Simulation summary

InAlPAs (space group Pmm2, #25), biaxial ε<sub>∥</sub> = -0.75%, (001) plane by PW91 -> energy relative to the unstrained structure 0.948 meV/atom, average in-plane normal stress (+ tensile, − compressive) -0.743 GPa
SnGe<sub>2</sub>N<sub>4</sub> (space group Imma, #74), biaxial ε<sub>∥</sub> = +2%, (001) plane by GGA-PBEsol -> longest N–neighbour distance in the first coordination sphere 2.153 Å, ε<sub>⊥</sub> (normal to the (001) plane) -1.662 %
Cu<sub>2</sub>AlGaS<sub>4</sub> (space group I-4, #82) by r2SCAN+D4 -> cell volume per atom 18.2 Å3/atom
HfZr<sub>2</sub>SnSe<sub>8</sub> (space group Cm, #8) by r2SCAN+D3(BJ) -> cell volume per atom 25.8 Å3/atom
CsCl-type OsSi, sheared by +1.5% between the [110] and [001] axes by r²SCAN (remark: doubtful) -> electronic density of states near the Fermi level (within about 0.2 eV) 0.139 states/eV per atom
SnCuPF (space group P4/mmm) by PET-MAD-S 1.6 (machine-learned potential) (remark: without LO-TO splitting) -> highest Γ-point phonon frequency 398 cm-1
HfZr<sub>3</sub>O<sub>8</sub> (space group Pmm2, #25), uniaxially strained by -1% along [010] by GGA-PBEsol -> cell volume per atom 11.0 Å3/atom
HfCSi<sub>4</sub>N<sub>8</sub> (space group Pm, #6) by PET-OMAD-S (machine-learned potential) (remark: without LO-TO splitting) -> highest Γ-point phonon frequency 1157 cm-1
wurtzite InSb (space group P6<sub>3</sub>mc, #186), uniaxially strained by -1.5% along [1-100] by r²SCAN -> lattice parameter c 7.631 Å, theoretical density 5.611 g/cm3, average distance from each atom to its closest neighbor 2.823 Å, minimum distance from In to its nearest neighbors 2.823 Å, longest In–neighbour distance in the first coordination sphere 2.845 Å, average lateral strain 0.432 % [measured: InSb (P63mc): a = 4.571, c = 7.522 Å (nanostructure, X-ray diffraction); unstrained InSb (F-43m): density 5.8 g/cm³]
Cd<sub>2</sub>SnGeO<sub>6</sub> (space group R3, #146), +1% equibiaxial strain in (0001), other strain components zero by PBE+D3+SOC -> calculated band-gap energy 0.36 eV
WMoS<sub>4</sub>, 2D form, biaxially strained in plane by +1.5% by GGA-PBE -> energy relative to the unstrained structure 6.328 meV/atom, mean normal membrane stress (tension positive) 2.397 N/m
InAl<sub>3</sub>N<sub>4</sub> (space group P3m1, #156), under 4 GPa by PBE+D4 -> m<sub>e</sub>* 0.28 m0